First-principles data

| Compound | Space group | Case | Theory | Remark | Result | experiment |
|---|---|---|---|---|---|---|
| Ca3Mg4Ag2La3 | Imm2 | - | r2SCAN meta-GGA | - | longitudinal wave velocity of the polycrystalline aggregate 3.906 km/s; transverse elastic wave velocity in the polycrystal 2.184 km/s; elastic Debye temperature θ_D 234.3 K | - |
| Ba3InO | Pm-3m | - | TM | - | DOS within ~0.4 eV of E_F 0.800 states/eV per atom | - |
| GaInAg2Te4 | #82 | - | r²SCANh | - | computed smallest direct gap 1.202 eV | AgGa0.5In0.5Te2 (alloy, I-42d): band gap 1.16 eV (film, 295 K, optical absorption edge) |
| CaCuPtSi2 | I-4m2 | +1.2% biaxial strain in the (001) plane | HSE06 hybrid DFT | - | lowest q = 0 optical phonon frequency ν_opt (minus sign if imaginary) 82.54 cm⁻¹ | - |
| NaLi2BrI2 | I4/mmm | at 3 GPa | GGA-PBEsol | - | volume 23.3 Å³/atom | - |
| In2NiAgAu2 | #5 | - | r²SCAN+SOC | - | DOS within ~0.2 eV of E_F 0.407 states/eV per atom | - |
| Ag5Pt | #10 | - | MS1 | - | volume 16.5 Å³/atom | - |
| TaMoN | #129 | in the ZrTaN lattice | r²SCAN+rVV10+SOC | - | DOS within ~0.2 eV of E_F 0.603 states/eV per atom | - |
| InK2F5 | #123 | - | PET-MAD-S 1.6 (machine-learned potential) | - | formation enthalpy -2.91 eV per atom | - |
| NbTaAgLiO6 | #146 | - | GGA-PBEsol | doubtful | harmonic mean of the directional hole effective masses 1.931 m_0 | - |
| Ti2SiSn | I-4m2 | - | GGA-PBEsol | - | computed E_gap 0.00 eV | - |
| Pt3Se4Te2 | #156 | - | HSE06+D3(BJ) | - | formation enthalpy -0.47 eV per atom | - |
| In2TeSe | Cm | +2% uniaxial strain along [010] | DFT-LDA | - | computed smallest direct gap 0.680 eV | - |
| TiV5W2 | I4/mmm | - | GGA-PBEsol | without LO-TO splitting | maximum zone-center phonon frequency (no LO-TO splitting) 284 cm⁻¹ | - |
| NbOsAs | F-43m | - | PET-OMat-S (machine-learned potential) | - | longitudinal wave velocity of the polycrystalline aggregate 5.052 km/s; transverse elastic wave velocity in the polycrystal 2.472 km/s; elastic Debye temperature θ_D 313.9 K | - |
| Ni2VSi3 | #115 | - | SevenNet-l3i5 (machine-learned potential) | without LO-TO splitting | maximum zone-center phonon frequency (no LO-TO splitting) 416 cm⁻¹ | - |